Simulation summary

Task: estimate the N12 result for AgCsO2 (Pmmm).
Answer: ΔE_f -0.48 eV per atom

Q: What does PBEsol give for CuAu-ordered copper indium sulfide (P-4m2)?
A: The ΔE_f is -0.52 eV per atom.
Measurements on CuInS2 (I-42d) find a formation enthalpy of -222 kJ/mol (give or take 0.034, from 902 to 1,110 K, by Knudsen-cell mass spectrometry).